Computed values

DFT (LDA) gives orthorhombic IrHf2NbO8 (space group Cmm2) (+1.2% uniaxial strain along [100]) a cell volume per atom of 12 Å3/atom. MACE-MPA-0 (machine-learned potential) gives rhombohedral Li4Ag2ZnSi (space group R3m) an elastic stiffness constant C44 of 21.03 GPa, a Poisson's ratio (Hill) of 0.278, a polycrystalline P-wave velocity of 4.251 km/s, a v_t (polycrystal) of 2.356 km/s and a θ_D from the mean sound velocity of 315.7 K. hybrid DFT (HSE06) predicts that monoclinic Li2Nb4O11 (space group C2/m) (at 6 GPa) has a theoretical smallest valence-to-conduction band gap at the same k-point of 4.077 eV. rev-vdW-DF2 predicts that ScGe2SbSe5 (space group P3m1) (-1.5% biaxial strain in the (0001) plane) has an electron effective mass m* of 0.57 m_e. DFT-PBE gives PbSrHfTiO6 (space group F-43m) (on the lattice of BaSrHfTiO6) (remark: without LO-TO splitting) a highest phonon wavenumber at q = 0 (without LO–TO splitting) of 786 cm-1. HSE06@PBE gives monoclinic hafnium zirconate (space group P21/m) (+2% biaxial strain in the (001) plane, other dimensions held) a theoretical bandgap of 6.2 eV. DFT-PBE predicts that orthorhombic yttrium orthoniobate (space group Cmmm) has a cell volume per atom of 14 Å3/atom. As measured, YNbO4 (C2/c) has a volume of 12.22 Å³/atom (diffraction). hybrid DFT (HSE06) predicts that trigonal Zn4S2SeTe (space group P3m1) has a theoretical bandgap of 1.3 eV. DFT-PBE predicts that GeTiO3 (space group Pm-3m) has a G_H of 83.54 GPa, a Young's modulus (Voigt–Reuss–Hill average) of 217.2 GPa, an elastic stiffness constant C11 of 309.7 GPa, an elastic stiffness constant C12 of 117.2 GPa and an elastic stiffness constant C44 of 76.00 GPa. optB86b-vdW gives a two-dimensional structure of WMoSe4 (-0.8% biaxial strain in its plane) an electron affinity of 3.9 eV. hybrid DFT (HSE06) gives tausonite (strontium titanium oxide) (+0.5% uniaxial strain along [111]) (remark: doubtful: it includes the strain energy of another functional's geometry) a ΔE vs. the undeformed cell of -0.936 meV/atom. SevenNet-l3i5 (machine-learned potential) predicts that monoclinic In2GaAl3As6 (space group Cm) has a cell volume per atom of 26 Å3/atom. MACE-MPA-0+D3(BJ) (machine-learned potential) predicts that triclinic In2Ge4O11 (space group P-1) has a G_H of 23.46 GPa, a Young's modulus (Voigt–Reuss–Hill average) of 59.39 GPa and a Poisson's ratio (Hill) of 0.266. optB88-vdW predicts that AgCrSeTe (space group R3m) (+3% biaxial strain in the (0001) plane, other dimensions held) has a net magnetization of 0.7 μB/atom. PBE+D3(BJ) predicts that trigonal Ga2TeSe (space group P-3m1) (-1% biaxial strain in the (0001) plane) has a ΔE vs. the undeformed cell of 1.852 meV/atom and a mean in-plane stress σ_∥ (positive = tensile) of -1.002 GPa. DFT-PBEsol gives Si2N2O (space group Cmc21) (+3% biaxial strain in the (001) plane, other dimensions held) a ΔE vs. the undeformed cell of 24.81 meV/atom and a mean in-plane stress σ_∥ (positive = tensile) of 11.29 GPa.